Computed values

- CuAlCl4 [#112]: DFT-r2SCAN calculated band gap 3.07 eV; vs experiment: optical gap = 4.3 eV (powder, diffuse reflectance edge)
- Cu2ZnSiSe4 [#7]: DFT-HSE06 calculated band gap 2.05 eV; vs experiment: band gap = 2.22 eV (wurtz-kesterite, direct)
- ZrPdSn [F-43m]: DD-r2SCANH with spin-orbit coupling calculated band gap 0.71 eV
- NaAlTe2 [#140]: DFT-HSE06 calculated band gap 2.07 eV
- In31RhTe16S32 [Cm]: r2SCANh calculated band gap 1.43 eV
- Pt3VC32S16F48 [#2]: DFT-HSE06 calculated band gap 0.87 eV
- Pb4SeS3 [#166]: DFT-HSE06 calculated band gap 0.78 eV
- CuMg8Cd16Zn7Se32 [#5]: DFT-HSE06 calculated band gap 0.83 eV
- MgVSi2O6 [#15]: r2SCAN+U calculated band gap 2.50 eV
- MnP4O11 [P-1]: r2SCAN+U calculated band gap 4.15 eV
- GeSiSe3 [C2/m]: DFT-HSE06 calculated band gap 1.41 eV
- Mg3WN4 [Pmn21]: G0W0 with spin-orbit coupling calculated band gap 5.18 eV
- RaPt5Si12 [C2/m]: DFT-r2SCAN calculated band gap 0.00 eV
- Ni2Te3O8 [#15]: DFT-HSE06 calculated band gap 4.27 eV
- CsK15Bi8Cl40 [#1]: HSEsol calculated band gap 4.39 eV
- Sn3GeO8 [Immm]: DFT-HSE06 calculated band gap 2.57 eV